According to DFT-r2SCAN, B2 K3 O6 Pu1 (#12) has a volume per atom of 15.3 Å^3/atom.

According to DFT-r2SCAN, La3 Mg1 Pd8 (#160) has a volume per atom of 19.4 Å^3/atom.

At the DFT-r2SCAN level, B6 Ta1 Ti4 (#65) shows a volume per atom of 10.1 Å^3/atom.

In the lab, La1 Mn1 O3 (Pnma) shows a volume of 12.24 Å³/atom (298 K, diffraction). At the r2SCAN+U level, La1 Mn1 O3 (#15) shows a volume per atom of 12.1 Å^3/atom.

According to r2SCAN+rVV10, In2 K2 Se3 (#12) has a volume per atom of 30.9 Å^3/atom.

At the DFT-r2SCAN level, Al2 In1 La5 (#140) shows a volume per atom of 32.1 Å^3/atom.

According to DFT-r2SCAN, Mg1 Ni1 Sc1 Zn1 (#216) has a volume per atom of 16.0 Å^3/atom.

At the DFT-r2SCAN level, As1 Be1 Ca1 H1 (#166) shows a volume per atom of 15.7 Å^3/atom.

Experiment gives C7H7NO5U (P-1) a volume of 10.60 Å³/atom (100 K, diffraction). At the r2SCAN+rVV10 level, C<sub>7</sub>H<sub>7</sub>NO<sub>5</sub>U (#2) shows a volume per atom of 10.2 Å^3/atom.

At the DFT-r2SCAN level, ScMn6GaGe5 (P-6m2) shows a volume per atom of 14.3 Å^3/atom.

According to DFT-r2SCAN, La2 Pd4 Sn1 Zn3 (#115) has a volume per atom of 20.2 Å^3/atom.

At the r2SCAN+rVV10 level, C15H16N2O2 (P21) shows a volume per atom of 8.7 Å^3/atom.

At the DFT-r2SCAN level, Cu1 Rh2 V1 (#59) shows a volume per atom of 12.9 Å^3/atom.

According to DFT-r2SCAN, Ag2 Na3 O6 Sb1 (#12) has a volume per atom of 12.6 Å^3/atom.

According to DFT-r2SCAN, Au6 In2 Sb1 (#164) has a volume per atom of 20.9 Å^3/atom.

When CuAl2 (I4/mcm) is measured, the volume is 14.96 Å³/atom (diffraction). According to DFT-r2SCAN, fluorite-type CuAl2 (Fm-3m) has a volume per atom of 15.7 Å^3/atom.